At the WC level, In substituting for Ga (2-fold site) in FeGa5 [I4/mcm] (1 in 20) (remark: doubtful) shows a spin polarization P close to the Fermi level of -18.13 %, a total spin moment m<sub>s</sub> of the cell of 2.309 μB and a maximum spin magnetic moment on a single atom of 0.741 μB.
According to PET-OMat-S (machine-learned potential), a Sb<sub>Zn</sub> center in ordered Cd<sub>0.5</sub>Zn<sub>0.5</sub>Se<sub>0.5</sub>Te<sub>0.5</sub> [I2<sub>1</sub>2<sub>1</sub>2<sub>1</sub>] (1 in 8) has a substitution energy E<sub>sub</sub> of 2.09 eV.
According to HISS, Ti<sub>5</sub>VRh<sub>6</sub> [Immm] has a density of states within about 0.4 eV of the Fermi energy of 0.327 states/eV per atom.
According to DFT-r2SCAN, a Ni<sub>Co</sub> center (3-fold site) in Mn<sub>2</sub>Co<sub>21</sub>B<sub>6</sub> [Fm-3m] (1 in 21) has a density of states within about 0.4 eV of the Fermi energy of 0.889 states/eV per atom, a spin polarization P close to the Fermi level of -52.71 %, a total spin moment m<sub>s</sub> of the cell of 35.72 μB and a maximum spin magnetic moment on a single atom of 3.615 μB.
According to DFT-PBEsol, beryllium telluride [F-43m] has a G<sub>H</sub> of 40.97 GPa, a Hill-averaged Young's modulus of 100.2 GPa, an elastic stiffness constant C<sub>11</sub> of 100.3 GPa, an elastic stiffness constant C<sub>12</sub> of 40.38 GPa, an elastic stiffness constant C<sub>44</sub> of 50.53 GPa and a Voigt-Reuss-Hill Poisson ratio ν<sub>VRH</sub> of 0.223. Measurements on BeTe (F-43m) find a C11 of 89 GPa (film, Raman frequencies of folded acoustic phonons).
At the DFT-r2SCAN level, Au substituting for Cu in CuAsO4 [I-4] (1 in 4) shows a substitution energy E<sub>sub</sub> of 0.89 eV.
At the SCAN+rVV10 level, a neutral Vac<sub>Sn</sub> center (next to 2 S and 4 Te) in HfSnS<sub>2</sub>Te<sub>2</sub> [Cm] (36-atom cell, from the pure elements) (remark: doubtful: it includes the strain energy of another functional's geometry) shows an energy of formation of 1.81 eV.
At the DFT-HSE06 level, Hf<sub>6</sub>RuAl<sub>2</sub> [P-62m] shows a density of states within about 0.4 eV of the Fermi energy of 0.717 states/eV per atom.